formula; space group; case; method; remark; result; experimental value
GeBi2Sb2S7; P-3m1, No. 164; -; r2SCAN+rVV10; doubtful; harmonic mean of the directional hole effective masses 0.392 m0; -
Li3Ag2; P4/mmm, No. 123; -; GGA-PBEsol; -; formation energy per atom -0.16 eV per atom; -
cubic pyrochlore cadmium pyroniobate; -; -; GGA-PBEsol; -; mean atomic volume 12.7 Å^3/atom; volume = 12.67 Å³/atom (diffraction)
Pb2BiTaO6; Amm2, No. 38; +1% (001) biaxial strain, out-of-plane dimension fixed; HSE06@PBE; doubtful: the step to a band edge, which was taken from another method's bands, may not hold here; calculated E_gap 2.53 eV; -
Pt2GeSi; P4/mmm, No. 123; -; r²SCAN; without LO-TO splitting; ω_max(Γ) 163 cm⁻¹; -
TiSnSe4; -; sheet, -0.8% biaxial strain in its plane; GGA-PBE; -; "average nearest-neighbor distance 2.609 Å; thickness d from the bottommost to the topmost atom 3.182 Å; distance from titanium to the closest atom in its first coordination shell 2.588 Å; longest Ti–neighbour distance in the first coordination sphere 2.589 Å"; -
hexagonal close-packed zinc; -; -; r²SCAN; -; mean atomic volume 14.1 Å^3/atom; volume = 15.21 Å³/atom (diffraction)
MgAl2SiO6; P-3m1; -3% biaxial strain in the (0001) plane; GW (G₀W₀@PBEsol); -; calculated E_gap 5.06 eV; -
CdZnSe2; P-4m2, No. 115; -; GGA-PBE; -; harmonic mean of the directional hole effective masses 0.163 m0; -
Heusler MnPd2Sb; -; uniaxially strained by +1.6% along [001]; LDA (VWN); -; net magnetic moment μ 1.05 μB/atom; unstrained MnPd2Sb (Fm-3m): saturation moment per atom = 1.1 μB (powder)
zinc-blende gallium arsenide; F-43m, No. 216; -; r²SCAN; -; formation energy per atom -0.46 eV per atom; formation enthalpy = -87.7 kJ/mol, or -0.4545 eV/atom (298 K, tin solution calorimetry)
wurtzite GaN; P63mc; -; LDA; -; lowest zone-center optical phonon frequency (negative if imaginary) 136.2 cm⁻¹; -
AlGaAsP; Pmm2, No. 25; (010) biaxial strain, ε = -2.4%; r2SCAN+rVV10; -; mean atomic volume 20.7 Å^3/atom; -
Al4As3Sb; Pmm2, No. 25; -; LDA; -; "GH 39.71 GPa; VRH Young's modulus 99.93 GPa"; -
Gd2AgGe3; Fmmm, No. 69; -; PBE+U; -; "lattice constant a 8.167 Å; b lattice parameter 8.658 Å; unit cell dimension c 14.90 Å"; -
γ-yttrium pyrosilicate; -; -; GGA-PBE; -; calculated E_gap 4.99 eV; -
V2MnCoAs2; R3m, No. 160; -4.5% (11-20) biaxial strain, out-of-plane dimension fixed; GGA-PBE; without LO-TO splitting; ω_max(Γ) 381 cm⁻¹; -
tetragonal BTO; -; uniaxially strained by -2% along [100]; HSE; -; calculated smallest valence-to-conduction band gap at the same k-point 3.855 eV; unstrained BaTiO3 (P4mm): smallest direct gap = 3.05 eV (298 K, optical absorption)
SrCa2F6; I4/mmm, No. 139; (001) biaxial strain, ε = +1%; GGA-PBE; -; mean atomic volume 15.1 Å^3/atom; -
SiO2; C2; -3% uniaxial strain along [010], other dimensions held; GGA-PBEsol; -; "strain energy 4.730 meV atom⁻¹; uniaxial tensile stress (negative in compression) -2.785 GPa"; -
Cs2SnPbI6; P4/mmm, No. 123; -; GGA-PBEsol; -; compression modulus 18 GPa; -
Al4PAs2Sb; Pmm2, No. 25; -; GGA-PBEsol; -; calculated smallest valence-to-conduction band gap at the same k-point 0.671 eV; -
TaTiC2; R-3m; +2.4% uniaxial strain along [1-100], other dimensions held; GGA-PBE; -; "average nearest-neighbor distance 2.210 Å; distance from titanium to the closest atom in its first coordination shell 2.205 Å; longest Ti–neighbour distance in the first coordination sphere 2.236 Å"; -
L12 trinickel silicide; -; pressure: 10 GPa; GGA-PBEsol; -; "average vF 1.723 10⁵ m/s; direction-averaged ωp 1.905 eV; orientation-averaged ρλ product 23.63 10⁻¹⁶ Ω m²"; -